Calculations on the (150) Ca2InN surface (Cmcm) with r2SCAN+rVV10 yield a work function φ of 3.03 eV.

With r2SCAN+U, we obtain for YCoO3 (Pnma) an E_form of -2.59 eV/atom.

Calculations on Ba3ZrO5 (P4/mmm) with r2SCAN meta-GGA yield a net magnetic moment μ of 0.00 Bohr magnetons per atom.

Calculations on YInF6 (P-6) with r2SCAN+rVV10 yield a formation energy with respect to competing phases of 42 meV per atom.

Calculations on gunningite (ZnSO4·H2O) with r2SCAN+rVV10 yield a self-trapping energy of the hole polaron of 0.71 eV and a hole polaron level depth (ε_pol − E_VBM) of 2.11 eV.

With r2SCAN meta-GGA, we obtain for Y2TiSnO7 (Imma) an E_form of -3.24 eV/atom.

With r2SCAN meta-GGA, we obtain for Ti2Ta2Al2C5 (R-3m) an E_form of -0.64 eV/atom.

Experimentally, Rb2CaH4 (I4/mmm) has a volume of 21.43 Å³/atom (diffraction). With r2SCAN meta-GGA, we obtain for Rb2CaH4 (I4/mmm) a cell volume per atom of 21.2 Å3/atom.